Calculated properties

orthorhombic yttrium gold carbide Y3AuC [Pnma]; r2SCAN; ε_2^inter(0.5 eV) 49; ε_2^inter(0.75 eV) 25; ε_2^inter(1 eV) 16; ε_2^inter(1.25 eV) 13; ε_2^inter(1.5 eV) 14; ε_2^inter(2 eV) 14
Sc6Ge2AsTe3 [C2/m]; r2SCAN; width of the hyperbolic region 0.00 eV; average imaginary part of the interband relative permittivity (800–2500 nm) 7.4
triclinic barium magnesium cobalt fluoride BaMgCo2F8 [P-1]; r²SCAN+U; nearest-neighbour bond length d(Co–F) 1.94 Å; nearest-neighbour bond length d(Mg–F) 1.98 Å; nearest-neighbour bond length d(Ba–F) 2.57 Å
orthorhombic magnesium indium sulfide MgIn2S4 [Pnma]; r2SCAN; cell volume per atom 22.5 Å3/atom; vs observed: MgIn2S4 (Fd-3m): volume 21.80 Å³/atom (diffraction)
triclinic C2H20CdN6O12S2 [P-1]; HSE06; calculated lowest direct bandgap 6.30 eV; calculated electronic band gap E_g with SOC included 6.22 eV
hexagonal titanium gallium arsenide Ti6Ga2As [P-62m]; r2SCAN; Ti 3d electron count per atom (filled states) 2.9; occupied Ti 3d band center relative to the Fermi level -1.25 eV; Ga 4s electron count per atom (filled states) 1.2; occupied Ga 4s band center relative to the Fermi level -6.62 eV; Ga 4p electron count per atom (filled states) 2.7; occupied Ga 4p band center relative to the Fermi level -2.16 eV
monoclinic potassium sodium chloride K5NaCl6 [C2/m]; r²SCAN+rVV10; E_above_hull 14 meV per atom; cohesive energy 3.39 eV/atom; mass density 2.07 g/cc
monoclinic intermetallic Ba3InGa4 [C2/m]; r2SCAN; ε_2^inter(0.5 eV) 70; ε_2^inter(0.75 eV) 39; ε_2^inter(1 eV) 27; ε_2^inter(1.25 eV) 21; ε_2^inter(1.5 eV) 16; ε_2^inter(2 eV) 13
Cs2H2P2O7 [C2/c]; r2SCAN; energy separation between the two highest valence bands 0.00 eV
Ba5In2As [I4/mcm]; r2SCAN; Ba 5p electron count per atom (filled states) 6.0; occupied Ba 5p band center relative to the Fermi level -14.35 eV; In 5s electron count per atom (filled states) 1.5; occupied In 5s band center relative to the Fermi level -4.98 eV; In 5p electron count per atom (filled states) 3.2; occupied In 5p band center relative to the Fermi level -0.91 eV
hexagonal gold indium germanide AuIn6Ge2 [P-62m]; r2SCAN; R at λ = 450 nm 81 %; R at λ = 550 nm 80 %; R at λ = 633 nm 79 %; R at λ = 650 nm 79 %
monoclinic hafnium molybdenum oxide HfMoO4 [C2/m]; r²SCAN+U; elastic constant C44 102 GPa; elastic constant C55 99.9 GPa; elastic constant C66 38.4 GPa; elastic constant C15 9.9 GPa; elastic constant C25 0.0 GPa; elastic constant C35 0.4 GPa
Y4NiRh2 [R-3m]; r2SCAN; intraband plasma frequency 3.99 eV; v_F,rms 5.42 ×10⁵ m/s; product of resistivity and mean free path 17.1 ×10⁻¹⁶ Ω m²; minimum plasma frequency 3.85 eV; ω_p,max 4.06 eV; ρ × λ (best axis) 16.7 ×10⁻¹⁶ Ω m²
monoclinic Br2 F16 Sb3 [C2/c]; r²SCAN+rVV10; mean atoms-in-molecules (AIM) basin volume for Sb 8.4 Å^3; mean atoms-in-molecules (AIM) basin volume for Br 27.7 Å^3; mean atoms-in-molecules (AIM) basin volume for F 15.7 Å^3
rhombohedral C3 Cr2 N6 [R-3c]; r2SCAN; Cr magnetic moment 2.48 Bohr magnetons; C magnetic moment 0.03 Bohr magnetons
monoclinic sodium chromium uranium sulfide Na3Cr2US6 [C2/m]; r2SCAN; mean atoms-in-molecules (AIM) basin volume for Na 9.1 Å^3; mean atoms-in-molecules (AIM) basin volume for Cr 10.6 Å^3; mean atoms-in-molecules (AIM) basin volume for U 19.4 Å^3; mean atoms-in-molecules (AIM) basin volume for S 28.4 Å^3